Simulation summary

Q: What does DFT (r2SCAN) give for orthorhombic Cr1 Hf2 N1 (Immm) (remark: doubtful: the run may have ended in a false, metastable or unconverged electronic or spin state)?
A: The ΔEf is -0.7 eV/atom.

Task: estimate the HSE06+BSE result for cubic H6 Rb2 Si1 (Fm-3m).
Answer: binding energy E_bind of the lowest momentum-direct exciton 0.797 eV and RI at 589 nm (incl. excitons) 1.852

Q: What does DFT (LDA) give for tetragonal Cu2 Mg3 Pb1 (P4/mmm)?
A: The K0 is 64 GPa.

Task: estimate the MACE-MPA-0+D3(BJ) (machine-learned potential) result for Sr3BaS4 (P4/mmm).
Answer: elastic stiffness c44 24.02 GPa, polycrystalline Poisson's ratio ν (Hill average) 0.232, longitudinal wave speed cL in a polycrystal 4.854 km/s, polycrystalline transverse sound velocity 2.869 km/s and Debye temperature from elastic constants 309.9 K

Q: What does hybrid DFT (HSE06) give for tetragonal As4 Cd1 Ga2 Ge1 (I-42m)?
A: The ΔEf is -0.3 eV/atom.

Task: estimate the DD-PBE0 result for Ag2MgHgF6 (R3) (on the lattice of Na2MgHgF6).
Answer: theoretical band-gap energy 4.9 eV

Task: estimate the WC result for InN (P-6m2).
Answer: average DOS within approximately ±0.2 eV of the Fermi level 0.247 states/eV per atom and mean Fermi velocity ⟨vF⟩ 3.690 10⁵ m/s

Task: estimate the DFT (PBEsol) result for Ti2PdZn (I4/mmm) (remark: without LO-TO splitting).
Answer: highest phonon wavenumber at q = 0 (without LO–TO splitting) 291 cm-1

Task: estimate the mBEEF result for tetragonal Cr3 N4 Ru1 Ta4 (I4mm) (remark: doubtful).
Answer: average DOS within approximately ±0.4 eV of the Fermi level 0.435 states/eV per atom

Q: What does optB88-vdW give for rock-salt SnS (Fm-3m)?
A: The average volume per atom is 26 Å³/atom.
Measurements on SnS (Fm-3m) find a volume of 24.39 Å³/atom (diffraction).

Task: estimate the DFT (PBEsol) result for rhombohedral Al1 As1 Hg1 Se1 (R3m).
Answer: Voigt–Reuss–Hill shear modulus 25.28 GPa, E_Hill 66.61 GPa, elastic stiffness c11 94.72 GPa, elastic stiffness c12 39.71 GPa and elastic stiffness c13 40.61 GPa

Task: estimate the PET-MAD-S 1.6 (machine-learned potential) result for orthorhombic Ag1 Al5 Ga2 (Fmmm).
Answer: ΔEf 0.0 eV/atom